Simulation summary

Task: estimate the r²SCAN result for B6O in #63.
Answer: compression modulus 236 GPa
When B6O (R-3m) is measured, the bulk modulus is 243 GPa (polycrystal, 99% dense, pulse-echo ultrasound).